LDA predicts that InGaAlP3 (P3m1) has a directionally averaged hole effective mass (harmonic mean) of 0.241 m_0.
PBE gives MnFe2CoNi8 (C2/m) a density of states within about 0.4 eV of the Fermi energy of 0.874 states/eV per atom, a degree of spin polarisation around E_F of -38.64 % and a maximum local spin moment of 3.195 μB.
SevenNet-l3i5+D3(BJ) (machine-learned potential) gives trigonal Te (+1.5% biaxial strain parallel to (0001)) (remark: without LO-TO splitting) an ω_max(Γ) of 101 1/cm. Experiment gives unstrained Te (P3221) a highest zone-centre phonon of 141 cm⁻¹ (Raman at room temperature).
PBE gives Ge3SSeTe (Cm) (+1.6% uniaxial strain along [001]) an atomic volume of 25.2 Å3/atom.
Vashishta (force field) predicts that 14H-SiC (P3m1) (+1.5% biaxial strain parallel to (10-10)) has an atomic volume of 10.5 Å3/atom. When unstrained SiC (P3m1) is measured, the volume is 10.35 Å³/atom (diffraction).
HSE06 gives SnGeTe2 (Cm) (+2.4% shear deformation between [001] and [010]) a computed band-gap energy of 0.34 eV.
PBEsol predicts that α-Ti (P63/mmc) (+0.8% biaxial strain parallel to (0001)) has a perpendicular strain ε_⊥ along the (0001) normal of -0.691 %.
PBE predicts that BeHgS2 (P4/mmm) has a formation energy per atom of 0.07 eV per atom.
PBEsol gives MgCuBi (P4/nmm) a length of lattice vector a of 4.402 angstrom, a cell length c of 6.436 angstrom, a density of 7.904 g/cm^3 and a mean nearest-neighbor separation of 2.778 angstrom.
r2SCAN gives Ca2In2O5 (I4/mmm) a total energy with respect to the Ima2 structure of 446.3 meV atom⁻¹.
PET-OMat-S (machine-learned potential) gives MnTe (R-3m) a formation energy per atom of -0.08 eV per atom. In experiments on MnTe (P63/mmc), the formation enthalpy is -111.3 kJ/mol (powder, 298 K, calorimetry).
PBEsol predicts that BaSrTi2O6 (R3m) (-1% biaxial strain parallel to (0001)) has a strain energy E_s of 2.998 meV atom⁻¹ and an average in-plane normal stress (+ tensile, − compressive) of -3.690 GPa.
LDA predicts that Sn2CGe (P-4m2) (under an applied pressure of 6 GPa) has a lowest optical-branch frequency at the BZ center (negative for an imaginary mode) of 76.30 1/cm.
WC predicts that Co2FeAl (Fm-3m) (uniaxial strain ε = +1.5% along [001]) has a net magnetic moment μ of 1.24 μ_B/atom. In the lab, unstrained Co2FeAl (Fm-3m) shows a saturation moment per atom of 1.175 μB (polycrystal, 10 K, M-H loop).
LDA predicts that Ni3Sb (Pm-3m) has a density of states within about 0.2 eV of the Fermi energy of 0.918 states/eV per atom and a Fermi velocity averaged over the Fermi surface of 2.584 10⁵ m/s.
MACE-MPA-0 (machine-learned potential) predicts that CsTi2P2 (I4/mmm) has a C44 of 15.69 GPa, a ν_VRH of 0.274, a longitudinal sound speed in the polycrystalline material of 3.865 km s⁻¹, a polycrystalline transverse sound velocity of 2.155 km s⁻¹ and a Debye temperature from elastic wave velocities of 241.3 K.